zinc blende aluminum phosphide, r2SCAN-optimized structure
functional: PBEsol
remark: on the structure from r²SCAN
electronic permittivity: 8.31
lab value: electronic permittivity 7.5 (zinc-blende)

wolframite nickel tungstate
functional: revPBE+D3
remark: D3 may have made this false
electronic permittivity: 8.23

rutile magnesium fluoride (P4₂/mnm)
functional: r2SCAN0
electronic permittivity: 1.89
lab value: electronic permittivity 1.9 (rutile)

rock-salt BaSe (Fm-3m)
functional: PBE
electronic permittivity: 5.23
lab value: electronic permittivity 4.97 (rock-salt)

orthorhombic antimony sulfide, r2SCAN-D4 optimized structure
functional: r²SCAN
electronic permittivity: 10.9
lab value: electronic permittivity 7.2 (in the basal plane, 320 K, infrared reflectance)

ferroelectric lithium niobate, r2SCAN-optimized structure
functional: r2SCAN with independent particles and r2SCAN's gap
electronic permittivity: 5.20
lab value: electronic permittivity 4.5 (single crystal, at 1060 nm, square of refractive index at 1.06 um)

chlorargyrite (silver chloride), r2SCAN-optimized structure
functional: r2SCAN with independent particles and HSE06's gap
electronic permittivity: 4.28
lab value: electronic permittivity 3.97 (low temperature)

zinc blende boron arsenide
functional: HSEsol
electronic permittivity: 8.90

tremolite (Ca₂Mg₅Si₈O₂₂(OH)₂)
functional: PBE
electronic permittivity: 2.74

Er-211 (Er211)
functional: RPBE
electronic permittivity: 6.15

Bi₂MoO₆ (bismuth molybdenum oxide) (P2₁/c)
functional: LDA
electronic permittivity: 6.03

α-tin monosulfide
functional: PBE0
electronic permittivity: 10.5
lab value: electronic permittivity 14 (single crystal, along c, 300 K, oscillator fit to polarised far-infrared reflectivity)

YIG (Y₃Fe₅O₁₂) (Ia3̄d)
functional: PBE+U
electronic permittivity: 5.72
lab value: electronic permittivity 4.84 (garnet)

indium(I) iodide (InI) (Cmcm)
functional: PBE
electronic permittivity: 8.34
lab value: electronic permittivity 7.7

double perovskite strontium yttrium tantalate
functional: HSEsol
electronic permittivity: 3.88

delafossite cuprous aluminate (R3̄m)
functional: PBE
electronic permittivity: 5.59
lab value: electronic permittivity 3.6 (single crystal, along c, refractive index from interference fringes)

ScF3 (Pm-3m)
functional: PBE
electronic permittivity: 2.23

kotoite-type magnesium orthoborate
functional: PBEsol
electronic permittivity: 2.93

Ba₃V₄O₁₃ (barium vanadium oxide) (C2/c)
functional: LDA
electronic permittivity: 3.70

CaTa₄O₁₁ (calcium tantalum oxide) (P6₃22)
functional: HSE06+D3
electronic permittivity: 4.37

tetragonal silver thiogallate
functional: HSE06
electronic permittivity: 5.71
lab value: electronic permittivity 5.7 (optical reflectivity)

double perovskite strontium aluminum niobate
functional: r2SCAN0
electronic permittivity: 3.84

Be₂(BO₃)(OH) (Pbca)
functional: HSE06
electronic permittivity: 2.48

wurtzite GaN (P63mc)
functional: PBE0
electronic permittivity: 5.09
lab value: electronic permittivity 5.35 (hexagonal, 298 K)